- antifluorite Na2Se, +2% axial strain in the [001] direction: MS2 V/N 26.0 A^3/atom; vs experimental value: unstrained Na2Se (Fm-3m): volume = 26.31 Å³/atom (diffraction)
- La4Se3S [No. 221], in the unit cell of Lu4Se3S: PBE average DOS within approximately ±0.2 eV of the Fermi level 0.444 states/eV per atom, Voigt–Reuss–Hill shear modulus 47.31 GPa, polycrystalline Young's modulus (Hill) 131.1 GPa, C11 482.3 GPa, C12 45.92 GPa, C44 3.27 GPa
- CaTiMoO6 [No. 149], +1% axial strain in the [0001] direction: PET-MAD-S 1.6 (machine-learned potential) V/N 12.6 A^3/atom
- CuMnP2O7 [P21]: PBE+U V/N 13.1 A^3/atom
- AgBeN [P21/c]: PBEsol formation energy -0.20 eV atom⁻¹
- Si3N4 [No. 227], in the unit cell of Ge3N4: PBEsol (remark: without LO-TO splitting) highest optical phonon frequency at Γ 726 cm^-1; vs experimental value: unstrained Si3N4 (beta, P63/m): highest zone-centre phonon = 1045 cm⁻¹ (ceramic, 300 K, micro-Raman)
- WSTe [No. 187]: MACE-MPA-0+D3(BJ) (machine-learned potential) V/N 21.0 A^3/atom
- B2TaNbO8 [I-4m2]: PBEsol m_h* (harmonic average over directions) 1.817 m_e
- Ge3S2Te [No. 164]: r2SCAN softest optical mode frequency at q = 0 (negative if unstable) -151.8 cm^-1
- ZrTiVN [No. 187]: vdW-DF2 V/N 15.2 A^3/atom
- SrSc2SnO6 [No. 155]: PET-MAD-S 1.6 (machine-learned potential) V/N 12.9 A^3/atom
- NbTiN2 [No. 160]: PET-OMAD-S (machine-learned potential) Voigt–Reuss–Hill shear modulus 46.66 GPa, polycrystalline Young's modulus (Hill) 130.6 GPa, C11 272.5 GPa, C12 181.8 GPa, C13 180.0 GPa, C33 323.9 GPa